Computed values

Compound & Symmetry & expt. & Theory & Volume [Å³/atom] \\
\hline
Cs$_{2}$SiS$_{3}$ & #12 & - & r²SCAN+rVV10 & 32.5 \\
scandium oxyfluoride & #59 & ScOF (P21/c): volume 11.46 Å³/atom (diffraction) & r²SCAN+D4 & 11.6 \\